Computed values

## AlMg3Ti4 (P4/mmm, no. 123), constrained to the Mg3Sc4Al lattice
HSE06 results
theoretical band gap: 0.00 eV

## As4Ga3In (Pmm2, no. 25), (010) in-plane biaxial strain of +0.5%
vdW-DF3-opt2 results
energy relative to the unstrained cell: 0.479 meV/atom
mean in-plane stress, positive in tension: 0.610 GPa

## As2OSeS (P1), -1.6% biaxial strain in the (010) plane
HSE06+D3(BJ) results
lowest optical phonon at the zone centre (negative if imaginary): 55.16 cm⁻¹

## Ni4Pt (I4/m, no. 87)
PBEsol+SOC results
net moment: 0.56 μB/atom

## SrCa3Rh4Sn4 (I4mm)
r2SCAN+D3(BJ)-ATM results
theoretical band gap: 0.00 eV

## HgNaSbTe4 (I-4, no. 82)
HSE06 results
energy of formation: -0.25 eV/atom

## wurtzite InP (P63mc), -4.5% biaxial strain in the (10-10) plane, other dimensions held
PET-OMAD-S (machine-learned potential) results
energy relative to the unstrained cell: 53.53 meV/atom
mean in-plane stress, positive in tension: -8.274 GPa

## BaNiPdSi (R3m, no. 160)
HSE06 results
density of states within about 0.2 eV of the Fermi level: 0.556 states/eV per atom
mean Fermi velocity: 5.858 10⁵ m/s

## CsRb3S2 (P-4m2, no. 115)
rMS-RPBEl results
volume: 44.3 Å³/atom

## anatase O2Ti
GFN1-xTB (tight binding) results
volume: 10.2 Å³/atom
experiment: volume = 11.17 Å³/atom (diffraction)

## CoCs2NiPdS4 (C2/m, no. 12)
r2SCAN+rVV10 results
volume: 24.5 Å³/atom

## CMgZr2 (R-3m, no. 166), constrained to the MgTi2C lattice
PBEsol results
resistivity times mean free path, ρλ (along c): 32.62 10⁻¹⁶ Ω m²

## I5LiNaRb3 (Imm2, no. 44)
PBEsol results
mean electron mass: 0.29 m_e

## InN5Sc2Y2 (I4mm, no. 107)
PET-OMAD-S (machine-learned potential) results
remark: without LO-TO splitting
top optical phonon: 634 cm-1

## AuPd2SbSn2 (R-3m, no. 166)
PBEsol results
energy of formation: -0.25 eV/atom

## MgO6SrTi2 (Fm-3m, no. 225)
rigid-ion Morse (force field) results
elastic Debye temperature: 700.2 K